Relaxed structures from a DFT study of Ag on Mo's site in MoTe2 (P63/mmc)

They can include metastable forms and reference structures, such as a clean host or a free molecule. Learned potentials proposed many of the starting structures, and made any amorphous part.

A periodic cell (1 Ag, 37 Mo and 76 Te atoms, charge +2, atomic moments summing to 0.6 μB), relaxed in r2SCAN+rVV10:
114
Lattice="-12.3977 -9.2029 0 -14.1688 6.1353 0 -7.0844 0 -14.1809" pbc="T T T"
Te -28.286 -2.067 -12.474
Te -10.667 -2.057 -12.475
Te -21.267 -1.963 -12.484
Te -17.714 -1.978 -12.481
Te -12.434 1.013 -12.487
Te -21.264 4.075 -12.452
Te -17.671 4.065 -12.49
Te -17.596 -8.288 -12.429
Te -26.575 -5.119 -12.421
Te -23.052 -5.09 -12.443
Te -15.967 -5.117 -12.415
Te -19.532 -4.93 -12.434
Te -24.802 -2.029 -12.436
Te -14.17 -2.04 -12.415
Te -26.584 1.028 -12.445
Te -23.054 1.037 -12.437
Te -19.49 1.041 -12.421
Te -15.947 1.026 -12.436
Te -8.896 1.014 -12.332
Mo -15.834 -7.217 -10.638
Ag -19.099 -6.913 -10.64
Mo -28.364 -4.085 -10.636
Mo -24.808 -4.071 -10.637
Mo -14.174 -4.101 -10.636
Mo -17.718 -3.954 -10.639
Mo -21.364 -3.934 -10.637
Mo -8.914 -1.147 -10.636
Mo -26.578 -1.012 -10.636
Mo -23.027 -1.004 -10.637
Mo -19.482 -1.026 -10.638
Mo -15.966 -1.018 -10.637
Mo -12.376 -0.989 -10.635
Mo -14.166 2.019 -10.636
Mo -24.832 2.058 -10.636
Mo -21.283 2.055 -10.637
Mo -17.702 2.076 -10.637
Mo -10.783 2.07 -10.635
Mo -19.426 4.962 -10.637
Te -15.97 -5.117 -8.86
Te -14.171 -2.04 -8.855
Te -19.491 1.039 -8.854
Te -8.894 1.016 -8.942
Te -14.177 4.085 -8.85
Te -17.597 -8.286 -8.848
Te -23.052 -5.088 -8.83
Te -12.416 -5.108 -8.826
Te -19.531 -4.931 -8.843
Te -28.288 -2.065 -8.798
Te -10.666 -2.058 -8.796
Te -24.803 -2.028 -8.838
Te -21.267 -1.964 -8.791
Te -17.715 -1.98 -8.794
Te -23.052 1.037 -8.837
Te -15.947 1.025 -8.838
Te -12.435 1.013 -8.784
Te -21.262 4.076 -8.821
Te -17.672 4.065 -8.782
Te -19.48 -7.16 -5.351
Te -10.622 2.043 -5.352
Te -15.938 -7.16 -5.344
Te -12.396 -7.158 -5.339
Te -24.798 -4.089 -5.34
Te -21.254 -4.087 -5.344
Te -17.709 -4.089 -5.347
Te -14.17 -4.09 -5.342
Te -10.627 -4.093 -5.339
Te -23.028 -1.022 -5.339
Te -19.483 -1.017 -5.34
Te -15.938 -1.021 -5.343
Te -12.399 -1.025 -5.343
Te -8.855 -1.02 -5.348
Te -5.312 -1.023 -5.339
Te -21.257 2.042 -5.343
Te -17.713 2.045 -5.339
Te -14.171 2.049 -5.343
Te -15.938 5.113 -5.338
Mo -19.479 -5.115 -3.553
Mo -12.396 1.025 -3.553
Mo -8.852 1.024 -3.551
Mo -14.167 -8.18 -3.544
Mo -23.024 -5.116 -3.55
Mo -15.941 -5.114 -3.548
Mo -12.399 -5.114 -3.543
Mo -8.855 -5.115 -3.542
Mo -24.796 -2.044 -3.542
Mo -21.254 -2.044 -3.546
Mo -17.71 -2.045 -3.549
Mo -14.171 -2.045 -3.546
Mo -10.625 -2.044 -3.548
Mo -7.088 -2.048 -3.548
Mo -19.485 1.026 -3.544
Mo -15.939 1.022 -3.546
Mo -5.313 1.026 -3.547
Mo -17.709 4.091 -3.543
Mo -14.171 4.09 -3.542
Te -24.793 -4.094 -1.751
Te -21.25 -4.093 -1.758
Te -17.713 -4.091 -1.753
Te -14.171 -4.089 -1.751
Te -19.48 -1.022 -1.752
Te -12.397 -1.018 -1.756
Te -8.854 -1.02 -1.754
Te -5.316 -1.023 -1.754
Te -10.626 2.042 -1.755
Te -7.084 2.048 -1.753
Te -15.939 -7.157 -1.748
Te -12.398 -7.158 -1.744
Te -10.627 -4.088 -1.748
Te -7.087 -4.089 -1.746
Te -23.025 -1.026 -1.744
Te -15.942 -1.022 -1.75
Te -17.71 2.045 -1.75
Te -14.167 2.043 -1.75
Te -15.94 5.117 -1.744

A periodic cell (1 Ag, 37 Mo and 76 Te atoms, charge +2, atomic moments summing to 1.2 μB), relaxed in r2SCAN+rVV10:
114
Lattice="-12.3977 -9.2029 0 -14.1688 6.1353 0 -7.0844 0 -14.1809" pbc="T T T"
Te -28.29 -2.066 -12.476
Te -10.674 -2.06 -12.48
Te -21.263 -1.966 -12.485
Te -17.711 -1.976 -12.485
Te -12.427 1.014 -12.491
Te -17.666 4.067 -12.498
Te -17.598 -8.287 -12.425
Te -26.573 -5.119 -12.42
Te -23.049 -5.092 -12.444
Te -15.968 -5.118 -12.415
Te -19.528 -4.935 -12.44
Te -24.802 -2.029 -12.435
Te -14.172 -2.038 -12.415
Te -26.591 1.027 -12.445
Te -23.057 1.036 -12.436
Te -19.49 1.044 -12.419
Te -15.944 1.03 -12.438
Te -21.27 4.082 -12.441
Te -8.892 1.014 -12.331
Mo -15.834 -7.213 -10.638
Ag -19.108 -6.918 -10.64
Mo -28.366 -4.086 -10.636
Mo -24.803 -4.071 -10.637
Mo -14.177 -4.099 -10.637
Mo -17.721 -3.955 -10.64
Mo -21.357 -3.938 -10.638
Mo -8.934 -1.151 -10.635
Mo -26.577 -1.014 -10.637
Mo -23.023 -1.005 -10.637
Mo -19.479 -1.025 -10.638
Mo -15.97 -1.012 -10.637
Mo -12.377 -0.989 -10.635
Mo -14.16 2.017 -10.636
Mo -24.838 2.056 -10.636
Mo -21.286 2.053 -10.637
Mo -17.699 2.083 -10.637
Mo -10.784 2.068 -10.635
Mo -19.415 4.953 -10.637
Te -17.6 -8.285 -8.852
Te -15.971 -5.118 -8.86
Te -14.173 -2.038 -8.857
Te -19.49 1.042 -8.857
Te -8.891 1.014 -8.944
Te -14.175 4.084 -8.853
Te -23.05 -5.09 -8.83
Te -12.422 -5.108 -8.826
Te -19.527 -4.935 -8.837
Te -28.292 -2.065 -8.798
Te -10.675 -2.062 -8.791
Te -24.803 -2.028 -8.84
Te -21.262 -1.966 -8.79
Te -17.712 -1.979 -8.792
Te -23.056 1.036 -8.838
Te -15.944 1.029 -8.837
Te -12.43 1.015 -8.78
Te -21.267 4.082 -8.831
Te -17.666 4.066 -8.775
Te -19.478 -7.16 -5.351
Te -10.62 2.043 -5.352
Te -15.937 -7.16 -5.342
Te -12.397 -7.159 -5.337
Te -24.799 -4.089 -5.339
Te -21.254 -4.088 -5.343
Te -17.709 -4.089 -5.347
Te -14.17 -4.09 -5.341
Te -10.627 -4.094 -5.337
Te -23.029 -1.022 -5.338
Te -19.483 -1.017 -5.339
Te -15.938 -1.021 -5.343
Te -12.399 -1.025 -5.342
Te -8.854 -1.02 -5.347
Te -5.311 -1.024 -5.338
Te -21.258 2.042 -5.341
Te -17.713 2.045 -5.338
Te -14.172 2.05 -5.343
Te -15.938 5.112 -5.337
Mo -23.024 -5.116 -3.55
Mo -19.479 -5.116 -3.553
Mo -12.396 1.026 -3.554
Mo -8.852 1.025 -3.551
Mo -14.167 -8.179 -3.543
Mo -15.941 -5.113 -3.548
Mo -12.399 -5.114 -3.543
Mo -8.856 -5.115 -3.54
Mo -24.797 -2.044 -3.541
Mo -21.254 -2.043 -3.546
Mo -17.71 -2.045 -3.549
Mo -14.171 -2.043 -3.546
Mo -10.625 -2.042 -3.549
Mo -7.088 -2.048 -3.548
Mo -19.486 1.027 -3.543
Mo -15.939 1.023 -3.547
Mo -5.313 1.026 -3.546
Mo -17.708 4.091 -3.542
Mo -14.171 4.09 -3.542
Te -24.792 -4.096 -1.75
Te -21.249 -4.094 -1.759
Te -17.713 -4.092 -1.754
Te -14.171 -4.089 -1.751
Te -19.481 -1.023 -1.753
Te -15.943 -1.022 -1.751
Te -12.396 -1.017 -1.757
Te -8.854 -1.02 -1.754
Te -5.316 -1.023 -1.754
Te -17.71 2.044 -1.75
Te -14.167 2.042 -1.751
Te -10.626 2.042 -1.756
Te -7.084 2.048 -1.753
Te -15.938 -7.157 -1.748
Te -12.398 -7.158 -1.743
Te -10.628 -4.087 -1.748
Te -7.087 -4.089 -1.746
Te -23.024 -1.027 -1.744
Te -15.94 5.117 -1.743

A periodic cell (1 Ag, 17 Mo and 36 Te atoms, charge +2, atomic moments summing to 0.9 μB), relaxed in r2SCAN+rVV10 with forces of up to 0.20 eV/Å left:
54
Lattice="10.6266 0 0 5.3133 9.2029 0 0 0 14.1809" pbc="T T T"
Te 12.332 7.196 1.547
Te 5.322 0.96 1.555
Te 8.911 7.189 1.613
Te 3.509 4.056 1.748
Te 10.668 4.268 1.748
Te 5.311 7.12 1.727
Te 8.746 0.883 1.8
Te 7.111 4.063 1.759
Te 1.824 0.968 1.915
Mo 3.795 1.971 3.515
Mo 6.88 1.951 3.518
Ag 10.384 2.214 3.525
Mo 5.293 5.087 3.518
Mo 8.839 5.277 3.519
Mo 12.471 5.355 3.514
Mo 14.023 7.939 3.517
Mo 7.181 7.972 3.516
Mo 10.642 8.206 3.516
Te 1.826 0.967 5.123
Te 8.742 0.882 5.24
Te 3.505 4.054 5.282
Te 7.113 4.06 5.277
Te 10.671 4.267 5.285
Te 5.313 7.12 5.309
Te 8.911 7.19 5.423
Te 5.316 0.96 5.478
Te 12.335 7.195 5.485
Te 3.538 2.039 8.814
Te 7.09 2.042 8.815
Te 10.629 2.04 8.805
Te 5.319 5.102 8.806
Te 8.855 5.107 8.816
Te 12.406 5.104 8.819
Te 7.083 8.178 8.811
Te 10.63 8.179 8.836
Te 14.182 8.174 8.816
Mo 1.771 1.023 10.608
Mo 5.319 1.033 10.61
Mo 8.869 1.026 10.607
Mo 3.557 4.087 10.608
Mo 7.088 4.089 10.609
Mo 10.633 4.083 10.607
Mo 5.324 7.146 10.606
Mo 8.854 7.156 10.609
Mo 12.416 7.154 10.606
Te 3.537 2.04 12.404
Te 7.093 2.042 12.405
Te 10.629 2.041 12.41
Te 5.319 5.104 12.409
Te 8.856 5.105 12.401
Te 12.406 5.103 12.398
Te 7.082 8.178 12.403
Te 10.633 8.174 12.382
Te 14.18 8.173 12.398

A periodic cell (1 Ag, 37 Mo and 76 Te atoms, charge +2, atomic moments summing to 0.9 μB), relaxed in r2SCAN+rVV10 with forces of up to 0.17 eV/Å left:
114
Lattice="-12.3977 -9.2029 0 -14.1688 6.1353 0 -7.0844 0 -14.1809" pbc="T T T"
Te -28.259 -2.076 -12.508
Te -10.68 -2.074 -12.492
Te -21.234 -1.963 -12.479
Te -17.694 -1.956 -12.502
Te -12.43 1.002 -12.494
Te -17.638 4.077 -12.51
Te -26.541 -5.104 -12.414
Te -23 -5.101 -12.425
Te -15.923 -5.101 -12.426
Te -19.443 -4.948 -12.396
Te -24.769 -2.032 -12.439
Te -14.162 -2.039 -12.417
Te -8.956 0.935 -12.374
Te -26.554 1.015 -12.433
Te -23.021 1.038 -12.435
Te -15.92 1.038 -12.432
Te -19.461 1.053 -12.418
Te -21.247 4.088 -12.435
Te -17.628 -8.214 -12.268
Mo -15.705 -7.167 -10.637
Ag -19.645 -7.026 -10.635
Mo -28.351 -4.069 -10.637
Mo -24.766 -4.064 -10.636
Mo -14.145 -4.094 -10.636
Mo -21.283 -3.932 -10.637
Mo -17.624 -3.9 -10.638
Mo -8.947 -1.183 -10.634
Mo -26.554 -1.042 -10.636
Mo -23.001 -1.002 -10.636
Mo -19.45 -1.015 -10.637
Mo -15.954 -1.006 -10.637
Mo -12.372 -0.997 -10.636
Mo -14.134 2.029 -10.637
Mo -10.773 2.031 -10.636
Mo -24.798 2.063 -10.636
Mo -21.254 2.059 -10.635
Mo -17.672 2.097 -10.636
Mo -19.367 4.933 -10.637
Te -17.626 -8.214 -9.005
Te -19.441 -4.945 -8.879
Te -14.163 -2.04 -8.855
Te -8.955 0.936 -8.895
Te -19.459 1.052 -8.854
Te -14.144 4.099 -8.859
Te -23 -5.1 -8.847
Te -15.923 -5.102 -8.849
Te -12.384 -5.121 -8.839
Te -28.258 -2.075 -8.766
Te -10.682 -2.075 -8.779
Te -24.768 -2.032 -8.833
Te -21.234 -1.963 -8.794
Te -17.693 -1.958 -8.774
Te -23.021 1.037 -8.837
Te -15.919 1.038 -8.841
Te -12.43 1.003 -8.778
Te -21.244 4.089 -8.836
Te -17.638 4.078 -8.763
Te -19.481 -7.158 -5.35
Te -15.945 -7.159 -5.347
Te -12.396 -7.155 -5.34
Te -24.796 -4.09 -5.34
Te -21.255 -4.086 -5.343
Te -17.71 -4.088 -5.345
Te -14.168 -4.088 -5.341
Te -10.627 -4.095 -5.335
Te -23.027 -1.021 -5.336
Te -19.485 -1.018 -5.338
Te -15.936 -1.02 -5.339
Te -12.4 -1.025 -5.336
Te -8.858 -1.022 -5.344
Te -5.313 -1.018 -5.345
Te -21.258 2.04 -5.341
Te -17.712 2.044 -5.341
Te -10.626 2.046 -5.345
Te -14.17 2.05 -5.339
Te -15.936 5.111 -5.336
Mo -19.48 -5.115 -3.552
Mo -7.086 -2.047 -3.551
Mo -8.852 1.025 -3.55
Mo -14.17 -8.177 -3.548
Mo -23.025 -5.112 -3.545
Mo -15.939 -5.113 -3.548
Mo -12.4 -5.114 -3.541
Mo -8.856 -5.115 -3.538
Mo -24.798 -2.045 -3.543
Mo -21.256 -2.044 -3.542
Mo -17.71 -2.044 -3.547
Mo -14.171 -2.046 -3.541
Mo -10.626 -2.045 -3.544
Mo -19.484 1.026 -3.544
Mo -15.939 1.025 -3.543
Mo -12.398 1.025 -3.547
Mo -5.316 1.026 -3.547
Mo -17.712 4.091 -3.548
Mo -14.165 4.092 -3.539
Te -21.248 -4.094 -1.755
Te -17.711 -4.091 -1.752
Te -19.48 -1.019 -1.751
Te -12.398 -1.018 -1.751
Te -8.852 -1.02 -1.754
Te -5.318 -1.023 -1.757
Te -17.712 2.047 -1.75
Te -10.625 2.043 -1.753
Te -7.086 2.049 -1.752
Te -15.941 -7.156 -1.75
Te -12.4 -7.159 -1.745
Te -24.794 -4.085 -1.744
Te -14.171 -4.092 -1.745
Te -10.629 -4.09 -1.746
Te -7.084 -4.087 -1.746
Te -23.031 -1.028 -1.741
Te -15.943 -1.02 -1.748
Te -14.167 2.045 -1.746
Te -15.943 5.117 -1.75

The host's own cell (MoTe2), relaxed in HSE06 with the lattice held:
{"group": "P6_3/mmc", "cell": {"a": 3.542, "c": 14.181}, "sites": [["Mo", "2c", "1/3", "2/3", 0.25], ["Te", "4f", "1/3", "2/3", 0.6249]]}

A periodic cell (1 Ag, 17 Mo and 36 Te atoms, charge +3, net moment 2 μB), relaxed in HSE06:
54
Lattice="10.6266 0 0 5.3133 9.2029 0 0 0 14.1809" pbc="T T T"
Te 5.319 0.962 1.624
Te 8.928 7.202 1.59
Te 12.346 7.196 1.622
Te 1.914 0.884 1.845
Te 3.518 4.077 1.812
Te 7.089 4.091 1.774
Te 5.314 7.169 1.772
Te 8.776 0.974 1.902
Te 10.582 4.29 1.855
Mo 3.745 1.961 3.541
Mo 6.872 2.022 3.54
Ag 10.741 2.109 3.542
Mo 5.335 5.132 3.542
Mo 12.439 5.342 3.543
Mo 8.716 5.373 3.542
Mo 7.234 7.939 3.542
Mo 14.045 8 3.543
Mo 10.629 8.18 3.542
Te 1.913 0.887 5.236
Te 8.775 0.976 5.182
Te 10.58 4.293 5.231
Te 3.519 4.075 5.271
Te 7.091 4.087 5.308
Te 5.316 7.165 5.314
Te 5.319 0.961 5.457
Te 8.929 7.199 5.493
Te 12.347 7.196 5.465
Te 3.537 2.045 8.864
Te 7.083 2.047 8.864
Te 10.622 2.042 8.858
Te 5.308 5.108 8.857
Te 8.848 5.108 8.868
Te 12.397 5.107 8.864
Te 7.077 8.179 8.867
Te 10.628 8.185 8.875
Te 14.17 8.179 8.861
Mo 1.766 1.03 10.634
Mo 5.318 1.035 10.633
Mo 8.862 1.028 10.632
Mo 3.548 4.095 10.632
Mo 7.079 4.095 10.635
Mo 10.629 4.085 10.63
Mo 5.312 7.152 10.629
Mo 8.856 7.16 10.632
Mo 12.408 7.158 10.631
Te 3.537 2.047 12.401
Te 7.084 2.046 12.404
Te 10.622 2.043 12.405
Te 5.307 5.11 12.407
Te 8.851 5.108 12.398
Te 12.395 5.108 12.4
Te 7.076 8.176 12.396
Te 10.631 8.18 12.389
Te 14.17 8.178 12.4

A periodic cell (1 Ag, 17 Mo and 36 Te atoms, charge +2, net moment 1 μB), relaxed in HSE06:
54
Lattice="10.6266 0 0 5.3133 9.2029 0 0 0 14.1809" pbc="T T T"
Te 5.318 0.961 1.606
Te 12.34 7.198 1.601
Te 8.925 7.203 1.654
Te 3.506 4.069 1.808
Te 7.083 4.093 1.798
Te 5.311 7.163 1.788
Te 1.891 0.949 1.857
Te 8.722 0.943 1.887
Te 10.629 4.247 1.856
Mo 3.764 1.966 3.542
Mo 6.84 2.005 3.543
Ag 10.625 2.056 3.542
Mo 5.292 5.114 3.542
Mo 8.792 5.311 3.543
Mo 12.453 5.36 3.542
Mo 7.203 8.03 3.541
Mo 14.01 7.977 3.542
Mo 10.663 8.202 3.542
Te 1.892 0.949 5.229
Te 8.722 0.943 5.197
Te 10.629 4.246 5.227
Te 3.506 4.069 5.277
Te 7.084 4.091 5.287
Te 5.312 7.161 5.297
Te 8.925 7.203 5.43
Te 5.316 0.958 5.478
Te 12.343 7.199 5.484
Te 3.539 2.047 8.865
Te 7.086 2.049 8.865
Te 10.625 2.044 8.859
Te 5.311 5.11 8.859
Te 8.852 5.11 8.864
Te 12.398 5.109 8.864
Te 7.081 8.18 8.864
Te 10.628 8.185 8.876
Te 14.174 8.181 8.863
Mo 1.77 1.029 10.633
Mo 5.318 1.036 10.634
Mo 8.864 1.03 10.633
Mo 3.549 4.096 10.633
Mo 7.084 4.097 10.634
Mo 10.63 4.089 10.631
Mo 5.317 7.156 10.631
Mo 8.857 7.16 10.632
Mo 12.409 7.159 10.631
Te 3.538 2.047 12.402
Te 7.088 2.049 12.403
Te 10.625 2.045 12.406
Te 5.311 5.112 12.406
Te 8.853 5.11 12.401
Te 12.397 5.109 12.4
Te 7.08 8.178 12.4
Te 10.63 8.181 12.389
Te 14.173 8.18 12.4

A periodic cell (1 Ag, 17 Mo and 36 Te atoms, charge +1, net moment 2 μB), relaxed in HSE06:
54
Lattice="10.6266 0 0 5.3133 9.2029 0 0 0 14.1809" pbc="T T T"
Te 5.321 0.952 1.597
Te 8.925 7.19 1.642
Te 12.341 7.21 1.608
Te 3.517 4.08 1.847
Te 7.101 4.088 1.793
Te 5.312 7.169 1.784
Te 8.727 0.95 1.875
Te 1.9 0.956 1.857
Te 10.634 4.232 1.857
Mo 3.778 1.931 3.541
Mo 6.857 1.998 3.539
Ag 10.619 2.047 3.543
Mo 5.343 5.133 3.541
Mo 8.805 5.321 3.547
Mo 12.412 5.376 3.542
Mo 7.228 8.027 3.536
Mo 14.029 8.006 3.544
Mo 10.65 8.203 3.542
Te 8.725 0.95 5.209
Te 1.897 0.961 5.221
Te 3.52 4.076 5.236
Te 10.631 4.241 5.234
Te 7.098 4.084 5.291
Te 5.317 7.168 5.298
Te 8.914 7.206 5.441
Te 5.328 0.952 5.483
Te 12.337 7.204 5.479
Te 3.539 2.047 8.864
Te 7.086 2.048 8.865
Te 10.626 2.043 8.859
Te 5.312 5.111 8.857
Te 8.853 5.11 8.863
Te 12.399 5.109 8.863
Te 7.08 8.181 8.865
Te 10.626 8.183 8.872
Te 14.173 8.181 8.862
Mo 1.771 1.029 10.634
Mo 5.317 1.033 10.634
Mo 8.864 1.029 10.632
Mo 3.549 4.096 10.633
Mo 7.084 4.097 10.633
Mo 10.63 4.09 10.631
Mo 5.317 7.156 10.632
Mo 8.857 7.16 10.632
Mo 12.406 7.159 10.631
Te 3.539 2.048 12.402
Te 7.087 2.048 12.402
Te 10.625 2.045 12.406
Te 5.312 5.112 12.408
Te 8.854 5.109 12.4
Te 12.397 5.109 12.401
Te 7.08 8.18 12.401
Te 10.628 8.179 12.392
Te 14.172 8.18 12.4

A periodic cell (1 Ag, 17 Mo and 36 Te atoms, net moment 3 μB), relaxed in HSE06:
54
Lattice="10.6266 0 0 5.3133 9.2029 0 0 0 14.1809" pbc="T T T"
Te 5.332 0.936 1.569
Te 12.361 7.189 1.648
Te 8.914 7.18 1.662
Te 1.986 0.974 1.765
Te 8.664 1.004 1.785
Te 3.501 4.085 1.837
Te 7.083 4.106 1.788
Te 5.313 7.199 1.793
Te 10.607 4.136 1.891
Ag 10.643 1.513 3.511
Mo 3.799 1.933 3.529
Mo 6.83 2.004 3.53
Mo 5.32 5.138 3.531
Mo 8.802 5.301 3.538
Mo 12.382 5.336 3.539
Mo 7.238 8.106 3.529
Mo 14.037 8.121 3.529
Mo 10.653 8.199 3.533
Te 3.506 4.082 5.229
Te 10.605 4.166 5.213
Te 1.969 0.984 5.281
Te 8.679 1.017 5.263
Te 7.08 4.103 5.277
Te 5.314 7.201 5.267
Te 8.91 7.189 5.404
Te 12.367 7.2 5.42
Te 5.329 0.937 5.49
Te 10.627 2.053 8.847
Te 5.31 5.125 8.844
Te 8.855 5.118 8.848
Te 12.395 5.118 8.846
Te 14.17 8.191 8.848
Te 3.542 2.058 8.853
Te 7.085 2.06 8.854
Te 7.082 8.188 8.851
Te 10.626 8.187 8.857
Mo 1.774 1.036 10.621
Mo 5.318 1.038 10.622
Mo 8.863 1.036 10.62
Mo 3.546 4.108 10.62
Mo 7.085 4.111 10.621
Mo 10.629 4.101 10.62
Mo 5.315 7.17 10.62
Mo 8.857 7.165 10.62
Mo 12.406 7.165 10.619
Te 3.542 2.058 12.389
Te 7.087 2.059 12.387
Te 10.627 2.054 12.393
Te 5.31 5.125 12.396
Te 8.855 5.118 12.393
Te 12.394 5.117 12.393
Te 7.082 8.187 12.389
Te 10.627 8.183 12.382
Te 14.169 8.189 12.39

A periodic cell (1 Ag, 17 Mo and 36 Te atoms, charge -1, net moment 2 μB), relaxed in HSE06:
54
Lattice="10.6266 0 0 5.3133 9.2029 0 0 0 14.1809" pbc="T T T"
Te 5.349 0.943 1.586
Te 8.912 7.182 1.697
Te 12.369 7.184 1.681
Te 1.988 0.964 1.75
Te 8.699 1.022 1.787
Te 7.09 4.114 1.803
Te 10.585 4.169 1.804
Te 5.315 7.197 1.802
Te 3.474 4.075 1.862
Ag 10.66 1.501 3.517
Mo 3.8 1.916 3.539
Mo 6.86 2.009 3.54
Mo 5.313 5.137 3.542
Mo 7.228 8.125 3.537
Mo 14.053 8.141 3.539
Mo 10.663 8.216 3.545
Mo 8.823 5.281 3.553
Mo 12.333 5.31 3.554
Te 3.481 4.071 5.23
Te 1.966 0.979 5.31
Te 8.719 1.039 5.277
Te 7.084 4.11 5.287
Te 10.583 4.207 5.334
Te 5.315 7.201 5.276
Te 8.904 7.197 5.393
Te 12.377 7.199 5.409
Te 5.347 0.947 5.495
Te 3.543 2.058 8.861
Te 7.085 2.061 8.865
Te 10.628 2.058 8.86
Te 5.309 5.126 8.854
Te 8.853 5.121 8.852
Te 12.394 5.12 8.851
Te 7.082 8.188 8.86
Te 10.624 8.186 8.867
Te 14.17 8.193 8.859
Mo 1.777 1.036 10.632
Mo 5.317 1.038 10.633
Mo 8.863 1.038 10.632
Mo 3.543 4.107 10.631
Mo 7.085 4.112 10.632
Mo 10.627 4.11 10.631
Mo 5.314 7.17 10.632
Mo 8.854 7.162 10.631
Mo 12.406 7.164 10.63
Te 3.543 2.058 12.403
Te 7.087 2.06 12.4
Te 10.628 2.058 12.404
Te 5.308 5.124 12.408
Te 8.853 5.12 12.411
Te 12.395 5.119 12.408
Te 7.083 8.188 12.403
Te 10.626 8.182 12.395
Te 14.168 8.191 12.403

A periodic cell (1 Ag, 17 Mo and 36 Te atoms, charge -2, net moment 1 μB), relaxed in HSE06 with forces of up to 0.17 eV/Å left:
54
Lattice="10.6266 0 0 5.3133 9.2029 0 0 0 14.1809" pbc="T T T"
Te 5.341 0.938 1.561
Te 8.912 7.184 1.691
Te 12.354 7.191 1.666
Te 1.983 0.961 1.775
Te 8.694 1.012 1.809
Te 7.104 4.097 1.831
Te 10.596 4.149 1.789
Te 5.317 7.182 1.82
Te 3.459 4.064 1.864
Ag 10.658 1.349 3.55
Mo 3.829 1.914 3.545
Mo 6.807 1.964 3.545
Mo 5.294 5.117 3.545
Mo 8.874 5.281 3.541
Mo 12.311 5.31 3.542
Mo 7.237 8.094 3.548
Mo 14.009 8.085 3.548
Mo 10.652 8.238 3.545
Te 3.457 4.065 5.224
Te 1.985 0.96 5.318
Te 8.69 1.011 5.286
Te 7.106 4.097 5.256
Te 10.595 4.146 5.298
Te 5.317 7.179 5.275
Te 8.915 7.178 5.399
Te 12.352 7.185 5.424
Te 5.34 0.938 5.529
Te 8.854 5.108 8.85
Te 3.54 2.047 8.864
Te 7.085 2.05 8.868
Te 10.627 2.048 8.864
Te 5.308 5.111 8.856
Te 12.39 5.108 8.851
Te 7.08 8.173 8.862
Te 10.621 8.174 8.873
Te 14.171 8.18 8.859
Mo 1.777 1.023 10.635
Mo 5.315 1.03 10.637
Mo 8.86 1.024 10.635
Mo 3.54 4.095 10.635
Mo 7.087 4.101 10.636
Mo 10.625 4.103 10.638
Mo 8.85 7.146 10.636
Mo 5.312 7.156 10.636
Mo 12.407 7.152 10.633
Te 3.54 2.047 12.409
Te 7.088 2.048 12.406
Te 10.627 2.046 12.408
Te 5.307 5.111 12.414
Te 8.852 5.107 12.423
Te 12.393 5.109 12.418
Te 7.08 8.174 12.408
Te 10.625 8.17 12.398
Te 14.169 8.178 12.41

A periodic cell (1 Ag, 17 Mo and 36 Te atoms, charge -3), relaxed in HSE06 with forces of up to 0.19 eV/Å left:
54
Lattice="10.6266 0 0 5.3133 9.2029 0 0 0 14.1809" pbc="T T T"
Te 5.341 0.956 1.602
Te 1.975 0.963 1.724
Te 8.906 7.18 1.699
Te 12.363 7.198 1.669
Te 8.702 1.01 1.754
Te 7.098 4.092 1.825
Te 10.602 4.137 1.796
Te 5.315 7.189 1.826
Te 3.459 4.06 1.863
Mo 3.784 1.902 3.546
Mo 6.854 1.96 3.545
Mo 5.296 5.116 3.545
Mo 8.864 5.27 3.542
Mo 12.315 5.313 3.54
Mo 7.231 8.118 3.547
Mo 14.012 8.108 3.549
Mo 10.656 8.223 3.545
Ag 10.656 1.326 3.552
Te 3.456 4.062 5.223
Te 8.695 1.006 5.343
Te 7.1 4.093 5.262
Te 10.603 4.132 5.29
Te 5.316 7.186 5.269
Te 1.978 0.961 5.365
Te 8.909 7.174 5.389
Te 12.359 7.188 5.421
Te 5.343 0.954 5.489
Te 8.856 5.11 8.845
Te 12.39 5.109 8.845
Te 14.166 8.182 8.85
Te 3.54 2.046 8.859
Te 7.085 2.047 8.861
Te 10.627 2.047 8.872
Te 5.309 5.113 8.867
Te 7.083 8.175 8.854
Te 10.621 8.177 8.875
Mo 1.788 1.014 10.635
Mo 5.315 1.035 10.639
Mo 8.847 1.016 10.636
Mo 3.53 4.093 10.636
Mo 7.098 4.097 10.636
Mo 10.625 4.114 10.637
Mo 8.846 7.145 10.636
Mo 12.41 7.148 10.632
Mo 5.312 7.17 10.636
Te 3.538 2.045 12.418
Te 7.088 2.046 12.416
Te 10.627 2.046 12.4
Te 5.308 5.112 12.405
Te 8.855 5.109 12.427
Te 12.392 5.11 12.423
Te 7.083 8.175 12.417
Te 10.625 8.171 12.396
Te 14.166 8.179 12.416

A periodic cell (1 Ag, 17 Mo and 36 Te atoms, charge -4, net moment 1 μB), relaxed in HSE06:
54
Lattice="10.6266 0 0 5.3133 9.2029 0 0 0 14.1809" pbc="T T T"
Te 5.348 0.955 1.607
Te 8.919 7.199 1.684
Te 12.356 7.192 1.655
Te 1.956 0.974 1.761
Te 8.724 1.037 1.789
Te 3.48 4.083 1.849
Te 7.104 4.114 1.833
Te 10.59 4.177 1.774
Te 5.315 7.21 1.821
Ag 10.659 1.422 3.549
Mo 3.769 1.928 3.541
Mo 6.868 1.975 3.543
Mo 5.295 5.147 3.541
Mo 8.87 5.312 3.536
Mo 12.341 5.324 3.538
Mo 7.259 8.118 3.546
Mo 13.992 8.114 3.544
Mo 10.66 8.207 3.542
Te 3.478 4.084 5.23
Te 7.107 4.116 5.247
Te 1.961 0.969 5.33
Te 8.716 1.033 5.3
Te 10.593 4.167 5.294
Te 5.314 7.207 5.269
Te 8.923 7.189 5.399
Te 12.353 7.187 5.427
Te 5.341 0.953 5.477
Te 3.572 2.086 8.82
Te 7.049 2.086 8.806
Te 5.315 5.112 8.838
Te 8.851 5.111 8.848
Te 10.627 2.022 8.914
Te 12.391 5.118 8.851
Te 7.086 8.183 8.868
Te 10.624 8.198 8.885
Te 14.179 8.2 8.88
Mo 1.904 1.054 10.631
Mo 5.32 1.085 10.633
Mo 8.719 1.089 10.632
Mo 3.554 4.104 10.632
Mo 7.074 4.09 10.632
Mo 10.62 4.13 10.635
Mo 5.329 7.107 10.633
Mo 8.855 7.148 10.632
Mo 12.401 7.159 10.632
Te 10.627 2.019 12.351
Te 3.572 2.085 12.445
Te 5.314 5.111 12.425
Te 8.847 5.111 12.419
Te 12.394 5.119 12.414
Te 7.087 8.184 12.396
Te 10.625 8.196 12.38
Te 14.178 8.199 12.384
Te 7.05 2.085 12.459
